Computed values

cadmium metastannate (Pnma), Bi_Sn defect, 25% Bi by DFT-LDA -> calculated widest gap near the Fermi level 0.805 eV, calculated gap between filled and empty levels 0.000 eV; vs measured: undoped CdSnO3 (Pnma): band gap 3.0 eV (powder)
AlAgZr₂ (I4/mmm) by MACE-MPA-0 (machine-learned potential) (remark: without LO-TO splitting) -> highest zone-center phonon 261 cm⁻¹
MnScAsO (P4/nmm), neutral Scᵢ defect, 32-atom cell by DFT (PBEsol) -> density of states within about 0.4 eV of the Fermi level 0.424 states/eV per atom, spin polarisation near the Fermi level -6.26 %, largest spin moment on one atom 1.597 μB
full-Heusler GaNi₂Zr, (110) surface, 6.4 Å film by rev-vdW-DF2 (remark: doubtful: it includes the strain energy of another functional's geometry) -> surface energy 1.78 J/m²
Zr2Rh25 (I4/mmm), middle pair by HSE06 hybrid DFT -> density of states within about 0.4 eV of the Fermi level 0.880 states/eV per atom
Ga₃Pd, (100)-oriented slab, about 8 Å thick, with Cd for the outermost Ga by HSE06 hybrid DFT -> density of states within about 0.2 eV of the Fermi level 0.312 states/eV per atom
CsYbI3 (Pnma) by PET-OMat-S+D3(BJ) (machine-learned potential) -> formation energy -1.51 eV per atom
Al₂Mo₃W₃ (R32), neutral v_W defect, 32-atom cell, from the pure elements by OFR2 (remark: doubtful: it includes the strain energy of another functional's geometry) -> formation energy 3.41 eV
Sn4S7Te (Pm) by DFT-LDA -> density of states within about 0.4 eV of the Fermi level 0.122 states/eV per atom
Al₃Cu₂ (P3̄m1), (112̄0) surface, 6.1 Å film by r2SCAN+D4 (remark: doubtful) -> work function 4.67 eV
Nb₂SrBa₃O₉ (P3̄m1), Cr_Nb defect, 1 in 4 by HSE06 hybrid DFT -> calculated widest gap near the Fermi level 2.268 eV, calculated gap between filled and empty levels 2.268 eV, net spin moment of the cell 1 μB, largest spin moment on one atom 1.032 μB
TaLaSi₃, (112̄0)-oriented slab, about 9 Å thick (on the ordered crystal's own axes), with Ga for the outermost Si by DFT (PBEsol) -> calculated band gap 0.00 eV